Compound	Space group	System	Method	Remark	Result	experiment
Bi2Zr9N6	P-62m	-	r2SCAN	the magnetic order is undecided	total magnetic moment per atom 0.1 μB/atom	-
PbMg4Zn14Sn3Te2O32	C2	-	HSE06	-	total magnetic moment per atom 0.0 μB/atom	-
Ge3Te2O12	P-6	(20-21)-oriented surface	r2SCAN	may be polar	surface energy per unit area 0.8 J m-2	-
HgTiO3	R-3	-	HSE06	-	calculated band-gap energy 3.0 eV	-
Ca2SeS	P3m1	-	r2SCAN+rVV10	-	density 3.25 g/cm3; energy relative to competing phases 35 meV/atom; atomization energy per atom 4.93 eV atom⁻¹	-
Bi3Ni3O11	Pn-3	-	r2SCAN	-	formation energy per atom -1.1 eV atom⁻¹	-
CuAl2O4	I41/amd	-	r2SCAN+U+rVV10	-	modulus of rigidity 95 GPa; Young's modulus 248 GPa	-
NaTl2NbO4	Pmn21	-	HSE06	-	calculated minimum direct energy gap 3.58 eV; calculated band gap with SOC 3.49 eV; density 5.36 g/cm3; energy relative to competing phases 3 meV/atom	-
YMgNiBi2	R3m	-	HSE06+D3	-	total magnetic moment per atom 0.0 μB/atom	-
Bi4W3O15	Ima2	-	r2SCAN	-	atomic volume 14 A^3/atom	-
calcite-type CrBO3	-	-	HSE06	-	calculated band-gap energy 4.5 eV	-
MnCr22VO72	Pm	-	r2SCAN+rVV10	-	density 3.03 g/cm3; energy relative to competing phases 72 meV/atom; atomization energy per atom 4.73 eV atom⁻¹	-
CsSr2Ir2Si7	Cmcm	-	r2SCAN	-	total magnetic moment per atom 0.0 μB/atom	-
Fe15Co12Cu2Ga3	P4/mmm	(001) surface	RPBE	-	RPBE E_ads(N2, molecular) -0.31 eV	-
shandite-type Ni3Sn2S2	R-3m	-	r2SCAN	-	atomic volume 16 A^3/atom	volume 16.25 Å³/atom (diffraction)
La5CTe4	I4/m	-	r2SCAN+rVV10	-	modulus of rigidity 30 GPa; Young's modulus 78 GPa	-